Task: estimate the r2SCAN+rVV10 result for strontium hydroxide (Pnma).
Answer: bulk elastic modulus 48 GPa

Q: What does r²SCAN give for SrAuZn<sub>2</sub>Ge (I4mm)?
A: The bulk elastic modulus is 73 GPa.

Measurements on Cu3V2O8 (P-1) find a bulk modulus of 52 GPa (high-pressure synchrotron X-ray diffraction).
Task: estimate the r2SCAN+U result for mcbirneyite (copper(II) orthovanadate).
Answer: bulk elastic modulus 78 GPa

Task: estimate the r²SCAN result for CaPdSn2 (Cmcm).
Answer: bulk elastic modulus 65 GPa

Task: estimate the r2SCAN+U result for PbMn<sub>2</sub>O<sub>6</sub> (P-31m).
Answer: bulk elastic modulus 184 GPa

Q: What does r²SCAN give for La<sub>5</sub>AgS<sub>8</sub> (I-4)?
A: The bulk elastic modulus is 69 GPa.

Q: What does r²SCAN give for NaAgCdSe2 (P2/m)?
A: The bulk elastic modulus is 35 GPa.

Task: estimate the r²SCAN result for Sc<sub>5</sub>ZrCo<sub>4</sub> (P4/mmm).
Answer: bulk elastic modulus 90 GPa

In experiments on MnN (I4/mmm), the bulk modulus is 173 GPa (powder, X-ray diffraction in a diamond anvil cell).
Q: What does r2SCAN+rVV10 give for manganese mononitride (F-43m)?
A: The bulk elastic modulus is 161 GPa.

Q: What does r²SCAN give for Co4Pt3 (I4/mmm)?
A: The bulk elastic modulus is 233 GPa.

Q: What does r²SCAN give for LiFe<sub>4</sub>Ni<sub>15</sub> (P4/mmm)?
A: The bulk elastic modulus is 194 GPa.

Task: estimate the r²SCAN result for dolomite-type SrMg(CO<sub>3</sub>)<sub>2</sub>.
Answer: bulk elastic modulus 90 GPa

Q: What does r2SCAN+rVV10 give for potassium arsenide (P6<sub>3</sub>/mmc)?
A: The bulk elastic modulus is 16 GPa.

Q: What does r²SCAN give for AgMg<sub>2</sub>GaTe<sub>4</sub> (I-42m)?
A: The bulk elastic modulus is 41 GPa.

Q: What does r²SCAN give for Er6MnBi2 (P-62m)?
A: The bulk elastic modulus is 58 GPa.

Task: estimate the r²SCAN result for Cr<sub>3</sub>PdN (P-4m2).
Answer: bulk elastic modulus 148 GPa